Calculated properties

Formula	Symmetry	Functional	Volume [Å³/atom]	experiment
BaCdSbF	No. 129	SevenNet-0 (machine-learned potential)	26.6	volume 25.53 Å³/atom (200 K, diffraction)
Mo<sub>3</sub>Ir<sub>2</sub>Cu<sub>3</sub>	No. 155	HSE06	13.9	-